Simulation summary

PBEsol gives SnFeAg$_{2}$S$_{4}$ [I$\bar{4}$2m] a calculated band gap of 0.00 eV.
PBEsol gives ordered Mg$_{0.75}$Cd$_{0.125}$Zn$_{0.125}$O [P4/mmm] ([001] axis strained uniaxially by -1%) (remark: doubtful) a hole eff. mass (directional harmonic avg.) of 0.644 mₑ.
PBE gives TaMo2C3 [P-6m2] a ΔH$_{f}$ of -0.20 eV per atom.
PBEsol+U predicts that CuLiS [F$\bar{4}$3m] (at a pressure of 8 GPa) (remark: without LO-TO splitting) has a highest phonon wavenumber at q = 0 (without LO–TO splitting) of 433 cm^-1.
PBE gives Al$_{2}$GaIn$_{4}$P$_{7}$ [R3m] ([11$\bar{2}$0] axis strained uniaxially by -1.5%) an effective mass of electrons of 0.10 mₑ.
PBEsol predicts that SnVSe$_{4}$ [P$\bar{3}$m1] has a magnetic moment per atom of 0.19 μB/atom.
PBEsol predicts that Mn$_{2}$CaSb$_{2}$ [P$\bar{3}$m1] (at a pressure of 6 GPa) has a maximum site-projected spin moment of 3.304 μB. Experimentally, Mn2CaSb2 (P-3m1) at ambient pressure has an ordered moment of 3.46 μB (for Mn, neutron diffraction).
LDA predicts that MnIr [P4/mmm] has an average volume per atom of 12.3 Å3/atom. Measurements on MnIr (P4/mmm) find a volume of 13.53 Å³/atom (diffraction).